Computed values

formula  symmetry  system  functional  remark  volume [Å³/atom]  expt.
Nb<sub>2</sub>Co<sub>3</sub>Cu  R-3m  -  r2SCAN meta-GGA  doubtful: the cells may be in different spin or electronic states, so their differences needn't come from the stated change  12.7  -
Hf<sub>2</sub>RuAu  Fm-3m  -  DFT-LDA  -  17.4  -
BaPt<sub>3</sub>  R-3m  -  HSE12  -  24.5  -
GaAlBAs<sub>3</sub>  P3m1  -3% (0001) biaxial strain  DFT (PBEsol)  -  18.7  -
Ag<sub>2</sub>InGaSSe<sub>3</sub>  P1  -  r2SCAN meta-GGA  -  25.5  -
CuAu-ordered copper aluminum selenide  -  -  r2SCAN+D3(BJ)-ATM  -  21.4  CuAlSe2 (I-42d): volume = 21.54 Å³/atom (diffraction)
ZnPbP<sub>2</sub>  P-4m2  -  DFT (PBEsol)  -  23.5  -
Mg<sub>2</sub>Pt<sub>5</sub>Cu  I4/mmm  -  EAM (force field)  -  15.2  -
RhCu<sub>5</sub>  P4/mmm  -  r2SCAN+rVV10  -  11.8  -
MgCd<sub>2</sub>Be<sub>2</sub>Te<sub>5</sub>  I-4m2  -  HISS  -  29.1  -
Ca2AgIn  P4/mmm  -  r2SCAN meta-GGA  -  26.8  -
Na4CsI5  Immm  -  vdW-DF3-opt1  -  37.5  -
sodium zinc arsenate  I-4  -  DFT (PBEsol)  -  14.4  -
ordered Cu<sub>5</sub>Sn<sub>0.5</sub>Ge<sub>0.5</sub>  C2/m  at 3 GPa  r2SCAN meta-GGA  -  12.4  -
V<sub>2</sub>MoO<sub>8</sub>  Cmm2  uniaxial [001] strain of +2%  DFT (PBEsol)  -  13.1  unstrained V2MoO8 (Cmm2): volume = 13.18 Å³/atom (diffraction)
BeZn<sub>2</sub>CdSe<sub>4</sub>  P-42m  -  MACE-MPA-0 (machine-learned potential)  -  23.5  -